Computed values

PBE+D3(BJ) gives Mo1 S4 Zr1 in P-6m2 a lattice constant a of 3.336 Å, a lattice parameter c of 12.02 Å, a theoretical density of 4.521 g/cc, a ⟨d_NN⟩ of 2.484 Å, a shortest Zr nearest-neighbour distance of 2.524 Å and a largest Zr–ligand distance in the first coordination shell of 2.524 Å.
PBE+U predicts that K4 O12 V2 Zr3 in P-3m1 has a lattice constant a of 5.717 Å and a lattice parameter c of 10.47 Å.
DFT-PBEsol predicts that Al6 As1 P5 in P-4m2 (at 4 gigapascals) has a lattice constant a of 3.838 Å, a lattice parameter c of 16.27 Å, a theoretical density of 2.714 g/cc, a ⟨d_NN⟩ of 2.345 Å, a shortest P nearest-neighbour distance of 2.340 Å and a largest P–ligand distance in the first coordination shell of 2.341 Å.
DFT-PBEsol gives hexagonal tungsten mononitride in P-6m2 (+2% (0001) biaxial strain) a lattice constant a of 2.904 Å, a lattice parameter c of 2.835 Å, a theoretical density of 15.87 g/cc, a ⟨d_NN⟩ of 2.196 Å, a shortest W nearest-neighbour distance of 2.196 Å and a largest W–ligand distance in the first coordination shell of 2.196 Å. As measured, unstrained WN (hexagonal, P-6m2) has a density of 15940 kg/m³. As measured, unstrained WN (simple hexagonal, P-6m2) has a = 2.893, c = 2.826 Å (298 K).
DFT-PBEsol gives ordered Ta0.5Nb0.5O2 in Cmmm (at 5 gigapascals) a lattice constant a of 6.932 Å, a lattice constant b of 6.941 Å, a lattice parameter c of 2.859 Å, a theoretical density of 8.156 g/cc, a ⟨d_NN⟩ of 1.998 Å and a shortest Nb nearest-neighbour distance of 2.010 Å.
DFT-PBEsol predicts that Sn2CO2 in I-4m2 has a lattice constant a of 3.484 Å, a lattice parameter c of 11.72 Å, a theoretical density of 6.571 g/cc, a ⟨d_NN⟩ of 2.034 Å, a shortest O nearest-neighbour distance of 2.006 Å and a largest O–ligand distance in the first coordination shell of 2.006 Å.
rev-vdW-DF2 gives GeY2Sb2Te7 in P3m1 a lattice constant a of 4.298 Å, a lattice parameter c of 24.01 Å, a theoretical density of 5.996 g/cc, a ⟨d_NN⟩ of 3.008 Å, a shortest Y nearest-neighbour distance of 3.001 Å and a largest Y–ligand distance in the first coordination shell of 3.150 Å.
DFT-PBE gives Br1 Hg1 P1 Sr1 in Pmm2 (-1% [001] uniaxial strain) a lattice constant a of 4.548 Å, a lattice constant b of 6.101 Å, a lattice parameter c of 4.560 Å, a theoretical density of 5.238 g/cc, a ⟨d_NN⟩ of 2.799 Å and a shortest Sr nearest-neighbour distance of 3.083 Å.
DFT-PBE gives orthorhombic TiNiSi (at 9 gigapascals) a lattice constant a of 6.057 Å, a lattice constant b of 3.608 Å, a lattice parameter c of 6.934 Å, a theoretical density of 5.903 g/cc, a ⟨d_NN⟩ of 2.366 Å and a shortest Ti nearest-neighbour distance of 2.544 Å. In the lab, TiNiSi (Pnma) shows a = 6.139 Å (powder, Guinier X-ray diffraction, on the paper's own axes).
DFT-PBEsol predicts that Al2 Co4 Nb1 Ti1 in Pmm2 (+2% [001] uniaxial strain) has a lattice constant a of 3.612 Å, a lattice constant b of 3.823 Å, a lattice parameter c of 7.295 Å, a theoretical density of 7.097 g/cc, a ⟨d_NN⟩ of 2.485 Å and a shortest Ti nearest-neighbour distance of 2.389 Å.
DFT-r2SCAN gives O8 Ru3 Ti1 in C2/m (-2% [001] uniaxial strain) a lattice constant a of 9.182 Å, a lattice constant b of 6.127 Å, a lattice parameter c of 4.458 Å, a theoretical density of 6.345 g/cc, a ⟨d_NN⟩ of 1.937 Å and a shortest O nearest-neighbour distance of 1.935 Å.
DFT-PBEsol predicts that Au3Ag2Cu2Al2 in P3m1 has a lattice constant a of 4.398 Å, a lattice parameter c of 8.233 Å, a theoretical density of 11.89 g/cc and a ⟨d_NN⟩ of 2.634 Å.